Simulation summary

## L21 Co2NbAl
r²SCAN results
magnetic moment: 0.50 μB per atom
experiment: saturation moment per atom = 0.3375 μB

## La2IrI2 in P-3m1
vdW-DF-cx results
magnetic moment: 0.00 μB per atom